MgVPO2F8 (Cm, monoclinic) / r2SCAN+D3(BJ) / computed electronic band gap: 2.48 eV
RuBiSe (P21/c, monoclinic) / r2SCAN+D3(BJ)-ATM / computed electronic band gap: 0.51 eV
Rb2CaMgSb2 (P-4m2, tetragonal) / PBEsol / computed electronic band gap: 1.22 eV
K2PdO2 (Immm, orthorhombic) / PBEsol / computed electronic band gap: 1.41 eV
Ba2ZnCd3Al2Si2 (C2, monoclinic) / HISS+SOC / computed electronic band gap: 0.00 eV
half-Heusler CuMgBi (F-43m) / HSE06 / computed electronic band gap: 0.00 eV
SrGeSSe (P4/mmm, tetragonal) / HSE06 / computed electronic band gap: 1.08 eV
BaAu2Ga2 (I4/mmm, tetragonal), +0.75% strain applied along the [001] axis / HSE06 / computed electronic band gap: 0.00 eV
Al3BAs4 (R3m, rhombohedral) / PBE0 / computed electronic band gap: 1.88 eV
Sc2Mn3Ir (R-3m, rhombohedral) / HSE06 (remark: doubtful: it relaxed to a cell whose proportions differ from the given one's by over 8%) / computed electronic band gap: 0.00 eV
As2SSe2 (C2/m, monoclinic) / SCAN+rVV10 / computed electronic band gap: 0.63 eV [lab value: As2SSe2 (amorphous): optical gap = 1.94 eV]
1T-palladium diselenide (P-3m1, trigonal), -2% strain applied along the [0001] axis / LDA / computed electronic band gap: 0.00 eV [lab value: unstrained PdSe2 (distorted pyrite-type orthorhombic, Pbca): band gap = 0.4 eV]
MnNiP4 (P2/m, monoclinic) / HSE06 / computed electronic band gap: 0.00 eV
Ca3Zn2Ga (P4/mmm), +1% biaxial strain in the (100) plane, other dimensions held / HSE06 / computed electronic band gap: 0.00 eV
K2HgSiS3Se (Cm, monoclinic) / WC / computed electronic band gap: 1.07 eV
Ba2LuSbO6 (R-3m), on the lattice of Ba2LuBiO6 / HSE06 / computed electronic band gap: 4.73 eV
Ga2Al3N5 (R3m, rhombohedral), biaxial ε_∥ = -2.4%, (0001) plane / LDA / computed electronic band gap: 2.91 eV [lab value: Ga2Al3N5 (alloy, P63mc): band gap = 5.0 eV (film, 10 K, band-edge photoluminescence peak)]
Ba2AuSb (R-3m, rhombohedral) / DD-RSH-CAM / computed electronic band gap: 0.87 eV
PtAg2In (I-4m2, tetragonal) / HSE06 / computed electronic band gap: 0.00 eV
CaGa3Al (I4mm, tetragonal) / LDA / computed electronic band gap: 0.00 eV
VPbO2 (R-3m, rhombohedral), +1% strain applied along the [1-100] axis / r2SCAN / computed electronic band gap: 0.00 eV
BaAlSb2O8 (P-3m1) / HSE06 / computed electronic band gap: 0.00 eV
RbSnSb (R3m) / r2SCAN / computed electronic band gap: 0.54 eV
xenotime-type lutetium phosphate, -1.5% strain applied along the [001] axis / HSE06 / computed electronic band gap: 8.12 eV [lab value: unstrained LuPO4 (I41/amd): optical gap = 8.6 eV (host exciton creation energy)]
MnIrCoGe (F-43m, cubic), at 9 gigapascals / HSE06 / computed electronic band gap: 0.00 eV
HfCu2Al (P63/mmc, hexagonal) / r2SCAN / computed electronic band gap: 0.00 eV
PbCdSn2Se4 (P2/m), +0.8% biaxial strain in the (001) plane / LDA / computed electronic band gap: 0.00 eV
Mg3Zn2Te5 (I-4m2, tetragonal), +2.25% strain applied along the [001] axis / HSE12s / computed electronic band gap: 2.63 eV
CdSn2I6 (C2/m), +1% uniaxial strain along [100] / r2SCAN+rVV10 / computed electronic band gap: 1.81 eV
H-phase Ti2AlN, biaxial ε_∥ = -0.5%, (0001) plane / MS-B86bl / computed electronic band gap: 0.00 eV [lab value: unstrained Ti2AlN (MAX phase, P63/mmc): band gap = 0 eV (a metal, no gap)]
BaCaBiF (P4/nmm, tetragonal) / r2SCAN / computed electronic band gap: 1.32 eV
FeSi2 (Fm-3m), +0.5% biaxial strain in the (111) plane / HSE06 / computed electronic band gap: 0.00 eV [lab value: unstrained FeSi2 (β, Cmce): band gap = 0.87 eV (pseudo-direct, approximate)]